First-principles data

At the HSE06@PBE level, ordered W$_{0.75}$Mo$_{0.25}$S$_{2}$ (No. 25) shows a calculated band gap of 1.41 eV. In the lab, W0.75Mo0.25S2 (alloy, P63/mmc) shows a band gap of 2.27 eV (1 layer, 300 K, scanning tunnelling spectroscopy).

At the HSE06@PBE level, Hf$_{2}$SrBaO$_{6}$ (No. 123) ((110) in-plane biaxial strain of +1.5%) shows a calculated band gap of 5.28 eV.

At the DFT-PBEsol level, ordered Hf$_{0.25}$Ti$_{0.75}$O$_{2}$ (No. 65) ((001) in-plane biaxial strain of +1%) shows a calculated band gap of 1.96 eV.

At the HSE06@PBE level, SnSi4C5 (P3m1) (+1.5% biaxial strain in the (0001) plane, other dimensions held) shows a calculated band gap of 1.85 eV.

According to HSE06@PBE, Ga$_{6}$ZnSiN$_{8}$ (No. 111) ([110]–[001] shear strain: +2.4%) has a calculated band gap of 3.09 eV.

At the DFT-HSE06 level, TiSnPb$_{2}$O$_{6}$ (No. 160) (remark: doubtful: the step to a band edge, which was taken from another method's bands, may not hold here) shows a calculated band gap of 4.11 eV.

According to DFT-HSE06, Ge$_{2}$SbGaS$_{5}$ (No. 156) has a calculated band gap of 0.57 eV.

According to vdW-DF2, AlFeF$_{5}$ (No. 71) (under uniaxial strain of +0.75% in the [010] direction) has a calculated band gap of 0.68 eV.

At the HSE06@PBE level, α-quartz SiO2 (P3121) shows a calculated band gap of 7.79 eV. Experiment gives it a band gap of 9.0 eV (quartz, approximate).

According to HSE06@PBE, ordered Ge$_{0.5}$Si$_{0.5}$O$_{2}$ (No. 150) has a calculated band gap of 5.52 eV.

According to r²SCAN+SOC, VZrHfN$_{3}$ (No. 156) (at the lattice parameters of HfZrNbN$_{3}$) has a calculated band gap of 0.00 eV.

According to LAK, Cr$_{3}$Mo$_{4}$TiN$_{8}$ (No. 156) (pressurized to 4 GPa) has a calculated band gap of 0.00 eV.